compound & symmetry & case & theory & remark & result & experimental value \\
\hline
MgHf2Ti & P4/mmm & - & HSE06 & - & ΔH_f 0.06 eV/atom & - \\
ZrTiV2O8 & P1 & - & PBEsol & - & energy of mixing ΔE_mix (reference states: ZrVO4 and TiVO4, both in space group Pc) 24.14 meV/atom; Voigt-Reuss-Hill Poisson ratio ν_VRH 0.376; v_L (polycrystal) 7.241 km/s; v_t (polycrystal) 3.229 km/s; Debye temperature (elastic) 497.7 K & - \\
Y4BNS2 & P2/m & - & PBEsol & - & density of states within about 0.2 eV of the Fermi energy 0.215 states/eV per atom; Hill shear modulus 72.51 GPa; isotropic Young's modulus in the Voigt–Reuss–Hill (VRH) scheme 177.7 GPa; Voigt-Reuss-Hill Poisson ratio ν_VRH 0.225; v_L (polycrystal) 6.383 km/s; v_t (polycrystal) 3.802 km/s & - \\
monoclinic K3Mg2BiO6 & C2/m, No. 12 & - & r2SCAN & doubtful & hole conductivity effective mass (directional harmonic mean) 2.348 m₀ & - \\
chalcopyrite ZnSiN2 & - & biaxially strained by +3% in the (110) plane & r²SCAN0 & - & theoretical VBM–CBM gap 5.42 eV & - \\
Ga4TeS3 & P3m1 & -2.25% biaxial strain in the (0001) plane, other dimensions held & vdW-DF2 & - & theoretical VBM–CBM gap 0.00 eV & - \\
hexagonal BaCaO2 & P6_3/mmc, No. 194 & - & HSE06 & - & effective mass of electrons 0.69 m₀ & - \\
orthorhombic Mg3CdO4 & Imm2, No. 44 & - & PBEsol & - & effective mass of electrons 0.29 m₀ & - \\
tetragonal MnAu2 & I4/mmm, No. 139 & using the TiAu2 cell parameters & r²SCAN+rVV10 & - & density of states within about 0.2 eV of the Fermi energy 0.328 states/eV per atom; average Fermi velocity 8.478 10⁵ m/s; spin polarization near E_F -14.87 %; largest single-site spin moment (m_max) 4.212 Bohr magnetons & unstrained MnAu2 (CaC2 type, I4/mmm): ordered moment = 3 μB (for Mn) \\
α-PbO & P4/nmm, No. 129 & ε_[001] = -1.5%, uniaxial & r²SCAN+rVV10 & - & volume 19.7 Å³/atom & unstrained PbO (P4/nmm): volume = 19.64 Å³/atom (diffraction) \\
tetragonal Ca2CuAl7 & P4mm, No. 99 & - & HSE06 & - & volume 20.0 Å³/atom & - \\
trigonal LiMn3S4F2 & P-3m1, No. 164 & ε_[11-20] = +2%, uniaxial & r²SCAN+rVV10 & - & magnetization M 1.20 Bohr magnetons per atom & - \\
cubic HfV3 & Fm-3m, No. 225 & - & PET-MAD-S 1.6 (machine-learned potential) & - & volume 15.4 Å³/atom & - \\
monoclinic Ca4Se2BrCl3 & Cm, No. 8 & - & PBEsol & - & Hill shear modulus 8.95 GPa; isotropic Young's modulus in the Voigt–Reuss–Hill (VRH) scheme 21.82 GPa; Voigt-Reuss-Hill Poisson ratio ν_VRH 0.219; v_L (polycrystal) 2.881 km/s; v_t (polycrystal) 1.728 km/s & - \\
tetragonal ScCuSe2 & P-42_1m, No. 113 & - & GAM & doubtful & ε_s 35.3 & - \\
cubic Ca3InO & Pm-3m, No. 221 & - & PET-OMAD-S (machine-learned potential) & without LO-TO splitting & highest phonon wavenumber at q = 0 (without LO–TO splitting) 267 cm^-1 & - \\
tetragonal TaNi2Al3 & P4/mmm, No. 123 & - & r2SCAN & - & lattice parameter a 2.853 Å; c-axis lattice parameter 9.797 Å; theoretical density 7.898 g/cm^3; average nearest-neighbor distance 2.532 Å; mean interatomic distance between aluminum and its 4 nearest neighbouring atoms 2.471 Å & - \\
orthorhombic PbSi4C2Ge3 & Imm2, No. 44 & - & MACE-MPA-0 (machine-learned potential) & - & Hill shear modulus 23.95 GPa; isotropic Young's modulus in the Voigt–Reuss–Hill (VRH) scheme 64.22 GPa; Voigt-Reuss-Hill Poisson ratio ν_VRH 0.341; v_L (polycrystal) 4.396 km/s; v_t (polycrystal) 2.162 km/s; Debye temperature (elastic) 274.8 K & - \\
tetragonal MnPt2Ga & P4/mmm, No. 123 & - & PBEsol+SOC & not the ground state & theoretical VBM–CBM gap 0.00 eV & - \\
trigonal In2Al4N3P3 & P3m1, No. 156 & - & r2SCAN & - & volume 16.9 Å³/atom & - \\
Sn7C & Pm & - & PBEsol & - & volume 29.1 Å³/atom & - \\
LiNbOsSn & F-43m & - & N12 & - & minimum optical phonon frequency ω_min at the Γ point (imaginary modes negative) 181.1 cm^-1; direction-averaged optical dielectric constant 25.26; isotropically averaged refractive index n(λ → ∞) 5.026; refractive index difference n_e − n_o 0.000 & - \\
tetragonal Zn4Si & I-42m, No. 121 & - & PBEsol & - & density of states within about 0.2 eV of the Fermi energy 0.307 states/eV per atom; Drude plasma energy ħω_p averaged over directions 7.266 eV; Drude ħω_p (ab-plane component) 7.226 eV; Drude plasma frequency for light polarized along c 7.344 eV; directionally averaged resistivity–mean free path product 10.23 10⁻¹⁶ Ω m²; basal-plane ρλ 10.51 10⁻¹⁶ Ω m² & - \\
YInS3 & Cmc21 & - & r²SCAN+D3(BJ)-ATM+SOC & - & hole conductivity effective mass (directional harmonic mean) 0.660 m₀ & - \\